[SevenNet-l3i5 (machine-learned potential)] hafnium tantalum carbide HfTaC₂ [P4/mmm] (remark: without LO-TO splitting): highest zone-center phonon = 553 cm-1
[PBE+D3(BJ)] In₂TeSe [Cm]: lattice constant a = 21.68 Å, lattice constant b = 4.185 Å, lattice constant c = 8.871 Å, density = 5.593 g/cm³, mean distance to the nearest neighbour = 2.729 Å, β of the conventional cell = 105.1 °
[PBEsol] Nb-Mo-Al compound NbMoAl₄ [F222]: calculated band gap = 0.0 eV
[PBE] cadmium zinc selenide CdZnSe₂ [P-4m2]: energy relative to the R3m structure = -11.20 meV/atom
[r2SCAN] scandium aluminum nitride ScAlN₂ [P4/mmm]: volume = 10 Å³/atom
[PBEsol] thallium indium iodide Tl₂InI₃ [Cmmm], at 1.5 gigapascals: calculated smallest direct gap = 1.089 eV
[rev-vdW-DF2] MgGe2HfO5 [P3m1]: density = 5.204 g/cm³, mean distance to the nearest neighbour = 2.027 Å, lattice constant a = 3.215 Å, lattice constant c = 15.26 Å, mean distance from the Mg site to its 3 nearest neighbours = 1.862 Å
[PET-OMAD-S (machine-learned potential)] HgIn [R-3m], -0.75% biaxial strain in the (0001) plane: energy relative to the unstrained cell = 0.351 meV/atom, mean in-plane stress, positive in tension = -0.315 GPa
[PBEsol] sodium lithium niobium oxide NaLiNb₂O₆ [R3], +1.5% shear, axes [0001] and [11-20]: hole mass (harmonic mean over directions) = 2.748 m_e, energy relative to the unstrained cell = 0.364 meV/atom, shear stress = 0.691 GPa
[PBE0@PBE] zinc-blende aluminum arsenide: calculated smallest direct gap = 3.196 eV [measured: smallest direct gap 3.02 eV (zincblende, 300 K, earlier measurement quoted from literature)]
[r2SCAN] L12 Pd₃Fe, (001) plane strained biaxially by +2.4%: density of states within about 0.2 eV of the Fermi level = 0.657 states/eV per atom, mean Fermi velocity = 3.767 10⁵ m/s, spin polarisation near the Fermi level = -48.33 %, largest spin moment on one atom = 3.537 μB [measured: unstrained Pd3Fe (ordered AuCu3 type, Pm-3m): ordered moment 2.73 μB (for Fe)]
[WC] BST50 [Fm-3m] (remark: doubtful): hole mass (harmonic mean over directions) = 1.344 m_e